First-principles data

PBE gives beta′-AgZn [Pm-3m] a volume of 16 Å³/atom. Experimentally, AgZn (Pm-3m) has a volume of 15.72 Å³/atom (diffraction).
PBEsol gives SnGe [F-43m] a volume of 29 Å³/atom.
PET-OMat-S+D3(BJ) (machine-learned potential) gives orthorhombic GaB3N3P [Pmm2] a volume of 11 Å³/atom.
LDA predicts that trigonal Co2PtSi6 [P-3m1] has a volume of 13 Å³/atom.
LDA predicts that tetragonal TiNiSi2 [P4/mmm] has a volume of 12 Å³/atom.
PBE predicts that rhombohedral Y3InN4 [R-3m] (+1.2% (0001) biaxial strain) has a volume of 15 Å³/atom.
GFN1-xTB (tight binding) gives monoclinic Ge4Si3C [Cm] (-2.4% (001) biaxial strain) a volume of 20 Å³/atom.
PET-OMat-S+D3(BJ) (machine-learned potential) predicts that cubic Cd3HgTe4 [P-43m] has a volume of 35 Å³/atom.